## HfZrO2Se2 [Pmm2, #25], under 6 GPa pressure
HSE06@PBE results
calculated smallest direct gap: 1.826 eV

## strontium metaborate [Cccm, #66], in the unit cell of CaB2O4
DFT-r2SCAN results
onset of strong absorption (10 per μm): 9.469 eV
reflectance at 589 nm: 6.889 %
refractive index at 589 nm: 1.712
extinction coefficient at 589 nm: 0.000
refractive index at 193 nm: 1.897
extinction coefficient at 193 nm: 0.023
experiment: unstrained SrB2O4 (Pbcn): refractive index = 1.65 (powder, at 589 nm, middle principal value, grain immersion)